Simulation summary

Formula  Symmetry  measured  Functional  V/N [Å³ per atom]
Pt3Ge2  P-3m1  Pt3Ge2 (Pnma): volume 15.83 Å³/atom (diffraction)  r2SCAN meta-GGA  17.0
chalcopyrite AgAlS2  I-42d  volume 20.80 Å³/atom (diffraction)  PET-OMAD-S (machine-learned potential)  20.7